Computed values

r2SCAN predicts that Ni8Pd2CoMn [P-1] ((001) plane strained biaxially by +0.8%) has a length of lattice vector a of 5.198 Å, a lattice constant b of 5.644 Å, a c-axis length of 5.718 Å, a density of 9.357 g/cc, a mean NN distance of 2.469 Å and a distance from palladium to the closest atom in its first coordination shell of 2.528 Å.
r2SCAN predicts that Sn2PbCaO6 [P4/mmm] has a length of lattice vector a of 4.051 Å, a c-axis length of 8.106 Å, a density of 7.249 g/cc, a mean NN distance of 2.185 Å and a shortest Pb nearest-neighbor distance of 2.865 Å.
HSE06 gives Sc3InAl2N6 [Amm2] (-1.2% uniaxial strain along [010]) a length of lattice vector a of 4.438 Å, a lattice constant b of 4.387 Å, a c-axis length of 13.04 Å, a density of 5.072 g/cc, a mean NN distance of 2.088 Å and a distance from nitrogen to the closest atom in its first coordination shell of 2.007 Å.
HSE06+D3 predicts that C6H6BFO2 [P2_1/c] ((010) plane strained biaxially by -1%) has a length of lattice vector a of 5.563 Å, a lattice constant b of 4.980 Å, a c-axis length of 21.83 Å, a density of 1.537 g/cc, a mean NN distance of 1.128 Å and a distance from fluorine to the closest atom in its first coordination shell of 1.356 Å.
r2SCAN predicts that AlW2V3 [P4/mmm] has a length of lattice vector a of 3.124 Å, a c-axis length of 8.861 Å, a density of 10.52 g/cc and a mean NN distance of 2.633 Å.
Experiment gives C5FeO5 (C2/c) a = 11.71, b = 6.8, c = 9.28 Å (X-ray diffraction, on the paper's own axes). HSE06+D3 predicts that C5FeO5 [C2/c] (at 0.5 GPa) has a length of lattice vector a of 11.54 Å, a lattice constant b of 6.655 Å, a c-axis length of 9.132 Å, a density of 1.955 g/cc, a mean NN distance of 1.202 Å and a distance from iron to the closest atom in its first coordination shell of 1.780 Å.
Experimentally, GdTaO4 (C2/c) has b = 11.07 Å (on the paper's own axes). PBEsol predicts that M-type GdTaO4 [C2/c] has a length of lattice vector a of 6.993 Å, a lattice constant b of 11.02 Å, a c-axis length of 5.067 Å, a density of 8.944 g/cc, a mean NN distance of 1.973 Å and a ∠(a, c) of the conventional cell of 130.1 °.
When MnGeO3 (orthopyroxene (enstatite type), Pbca) is measured, the density is 4.777 g/cm³ (X-ray lattice constants). PBEsol gives MnGeO3 [Cmcm] (remark: not the ground state) a length of lattice vector a of 2.856 Å, a lattice constant b of 9.622 Å, a c-axis length of 7.024 Å, a density of 6.041 g/cc and a mean NN distance of 1.960 Å.